Formula	Symmetry	Functional	Volume [Å³/atom]	expt.
Co4Mn3Si	No. 139	r2SCAN	11.2	-
TiMgTm2O6	No. 14	r2SCAN	10.9	-
Hf3Ni5	Cmcm	r2SCAN	14.4	-
Ga2Mn2LuC	No. 123	r2SCAN	14.7	-
Bi3Se4	No. 166	rev-vdW-DF2	29.1	volume = 29.67 Å³/atom (diffraction)
pyrochlore Ti2Y2O7	No. 227	HSE06	11.6	volume = 11.70 Å³/atom (293 K, diffraction)
MoBe4Cd3Sn8P16	I-4	r2SCANh	22.2	-
Tb10Si3Sb3	No. 189	r2SCAN+rVV10	26.0	-